GeMn2Ni in #123 was studied in r2SCAN+rVV10, where its volume per atom equals 13.1 Å3/atom.
Within HISS, Fe2Y3Zn in #123 (remark: doubtful) is found to have a volume per atom of 23.3 Å3/atom.
Within DFT-PBEsol, HfSc2B6 in P6/mmm is found to have a volume per atom of 9.8 Å3/atom.
Within DFT-HSE06, Ag2BeGeSeTe3 in #1 (+1.5% biaxial strain in the (001) plane) is found to have a volume per atom of 27.5 Å3/atom.
Within DFT-r2SCAN, CoIr3Sc6Sn2 in #107 is found to have a volume per atom of 18.6 Å3/atom.
Within SevenNet-l3i5 (machine-learned potential), Cd2OS in #8 is found to have a volume per atom of 21.1 Å3/atom.
As4BeSn2Zn in #121 was studied in DFT-PBEsol, where its volume per atom equals 23.4 Å3/atom.
Within rVV10, ZrSnPtTe6 in Cm is found to have a volume per atom of 30.6 Å3/atom.
Ba2O5Sc2 in #12 was studied in DFT-r2SCAN, where its volume per atom equals 16.5 Å3/atom.
YScN2 in P3m1 was studied in r2SCAN+SOC, where its volume per atom equals 13.0 Å3/atom.
Cs2GaInSe4 in #5 was studied in PBEsol+D3(BJ), where its volume per atom equals 31.8 Å3/atom.
Al4Co3Sc in #229 was studied in DFT-r2SCAN, where its volume per atom equals 13.3 Å3/atom.
ordered Sb2Te0.5Se2.5 in #8 was studied in rVV10, where its volume per atom equals 29.3 Å3/atom.
In2O6SnZn in #146 (-2.4% uniaxial strain along [0001]) was studied in DFT-PBEsol, where its volume per atom equals 11.9 Å3/atom.
Within N12, Hf2N2S in P-3m1 (+1.5% uniaxial strain along [0001]) is found to have a volume per atom of 13.7 Å3/atom.
AuSbSr in #187 was studied in MACE-MPA-0 (machine-learned potential), where its volume per atom equals 28.8 Å3/atom. Experiment gives AuSbSr (P63/mmc) a volume of 27.40 Å³/atom (diffraction).